First-principles data

At the r2SCAN+rVV10 level, orthorhombic Ag₃Sn shows a formation energy of 0.00 eV/atom. In experiments on it, the formation enthalpy is -18.8 kJ/mol (extrapolated from measurements at 327 to 427 K, at 298 K, by electromotive force measurements).

According to r2SCAN+DMFT at 600 K with a fixed double counting, CoMnTa2Te4 (Pmn21) (double counting: fixed, bands: r2scan, kelvin: 600) has a magnetic ions' share of the states at the poorer edge of the gap by DMFT, taken as 0 if there is no gap or a wide band sets it of 0.00 %.

According to DFT-r2SCAN, Cu₂RhO₂F (P6₃/mmc) has a magnetic moment of 0.01 μB/atom.

At the r2SCAN+rVV10 level, the (0001) surface of MnS (R-3m) shows a surface energy of 0.15 J/m2.